We ran HSE on Pb3H4Br2 [P-3m1, no. 164] and found that its bulk modulus B0 is 10 GPa.
When Ni3PdRu2GeSi2 [Ama2, no. 40] is calculated with SOGGA (remark: doubtful: it includes the strain energy of another functional's geometry), the configurational energy relative to the ordered Amm2 structure containing 67% unlike pairs is -1.359 meV per atom.
When VSeTe [P-3m1] is calculated with rev-vdW-DF2, the N(E) within ~0.4 eV of EF is 0.656 states/eV per atom, the spin polarisation of the electronic states near the Fermi level is -18.16 % and the maximum spin magnetic moment on a single atom is 0.839 μB.
When Al3Ga2InN6 [P3m1, no. 156] (-2.25% equibiaxial strain in (0001)) is calculated with GGA-PBEsol, the average volume per atom is 11.2 Å³/atom.
When chalcopyrite InAgS2 (+2.25% (001) biaxial strain, out-of-plane dimension fixed) is calculated with HSE, the ⟨dNN⟩ is 2.533 Å, the shortest center-to-vertex distance in the S coordination polyhedron is 2.499 Å and the longest S–neighbour distance in the first coordination sphere is 2.634 Å.
When C4H10Se [P2_1, no. 4] (under 2 GPa pressure) is calculated with DFT-LDA, the effective mass of electrons is 0.90 m_e.
When Pt2Mo [P6/mmm, no. 191] is calculated with r²SCAN, the average volume per atom is 15.4 Å³/atom. When Pt2Mo (Immm) is measured, the volume is 14.77 Å³/atom (diffraction).
When ZrSeTe [I2_12_12_1, no. 24] (+0.5% uniaxial deformation along [010]) is calculated with HSE, the average volume per atom is 38.9 Å³/atom.
When Mo2Y2C3 [C2/m, no. 12] is calculated with PBEsol+DMFT, the maximum dynamically screened moment of a d shell in the paramagnetic state is 0.071 μB, the largest instantaneous d-shell magnetic moment is 1.731 μB and the quasiparticle mass renormalisation is 1.052.
When SnCdAs2 [Fdd2, no. 43] is calculated with GGA-PBEsol, the average volume per atom is 28.0 Å³/atom.
When GaSb2Se [R3m, no. 160] is calculated with HSE, the theoretical band-gap energy is 0.00 eV.
When FeTi7N2 [Fm-3m, no. 225] is calculated with MACE-MPA-0 (machine-learned potential) (remark: not the ground state), the heat of formation is -0.74 eV/atom.
We ran GFN1-xTB (tight binding) on SiC [P3m1, no. 156] (-1% uniaxial deformation along [1-100]) and found that its theoretical band-gap energy is 2.16 eV. Experimentally, unstrained SiC (phase not stated) has a band gap of 2.3 eV (298 K, one of two polymorphs).
We ran r²SCAN on ordered Cd0.75Zn0.25S0.5Te0.5 [P3m1, no. 156] and found that its average volume per atom is 28.3 Å³/atom.
When Ca2SrN2 [P-3m1, no. 164] is calculated with GGA-PBEsol, the average volume per atom is 18.2 Å³/atom.
We ran r²SCAN on chalcopyrite AlCuTe2 (-1.5% uniaxial deformation along [001]) and found that its theoretical band-gap energy is 1.67 eV. Experimentally, unstrained AlCuTe2 (I-42d) has a band gap of 2.06 eV (approximate).
We ran RS-DDH on HfSeCl2 [R3m, no. 160] and found that its theoretical band-gap energy is 2.21 eV.
We ran LAK on Al3Pt2 [P6_3/mmc, no. 194] (under 9 GPa pressure) and found that its average volume per atom is 16.3 Å³/atom.
When Fe2P2O7 [C2/m, no. 12] (+1% [010] uniaxial strain, lateral dimensions fixed) is calculated with GGA-PBEsol, the net magnetic moment μ is 0.73 Bohr magnetons per atom.
We ran r²SCAN on La3Ni2O6 [I4/mmm] (+2.4% biaxial strain in the (001) plane) (remark: doubtful: two programs disagree under PBEsol) and found that its N(E) within ~0.4 eV of EF is 0.258 states/eV per atom.
When MnBa2SeO6 [P4/mmm, no. 123] is calculated with r2SCAN+rVV10 (remark: not the ground state), the heat of formation is -2.14 eV/atom.
We ran HSE on Al4GeSb2Se [I-42m, no. 121] and found that its theoretical band-gap energy is 1.38 eV.
We ran SOGGA11 on AuTi4C2As [P-6m2, no. 187] and found that its average volume per atom is 14.0 Å³/atom.
We ran HSE06+D3 on C4H10N2O4 [P2_12_12_1, no. 19] (-1% equibiaxial strain in (001)) and found that its longest H–neighbour distance in the first coordination sphere is 1.093 Å.
When HgO [P3221] (+2% uniaxial strain along [11-20], other dimensions held) is calculated with rev-vdW-DF2, the theoretical lowest direct band-gap energy E_dir is 1.244 eV.
When Sc2O3 [Pbca] is calculated with HSE (remark: doubtful), the hole effective mass mh* harmonically averaged over directions is 1.280 m_e.
When GaLa [Pm-3m, no. 221] is calculated with r2SCAN+SOC, the N(E) within ~0.2 eV of EF is 0.472 states/eV per atom and the average Fermi velocity is 4.442 10⁵ m/s.
When ordered RbAg3Sn0.5Ge0.5 [R3m, no. 160] is calculated with r2SCAN-L (remark: doubtful: it includes the strain energy of another functional's geometry), the heat of formation is -0.01 eV/atom.
When NpFe2Si2 [I4/mmm] (+4.5% biaxial strain in the (001) plane) is calculated with MACE-MPA-0 (machine-learned potential) (remark: without LO-TO splitting), the highest Γ-point phonon frequency is 335 cm-1.
We ran GGA-PBEsol on Ca2MgGeN [P4/mmm] and found that its N(E) within ~0.2 eV of EF is 0.482 states/eV per atom, its Hill shear modulus is 47.38 GPa, its Young's modulus E in the Hill approximation is 114.5 GPa, its C11 is 120.4 GPa, its C12 is 17.89 GPa and its C13 is 46.68 GPa.
We ran r²SCAN on NiZrSi [P-62m, no. 189] and found that its heat of formation is -0.86 eV/atom.
When ZnCo2W [P4/mmm, no. 123] (-0.8% equibiaxial strain in (001)) is calculated with rMS-RPBEl, the theoretical band-gap energy is 0.00 eV.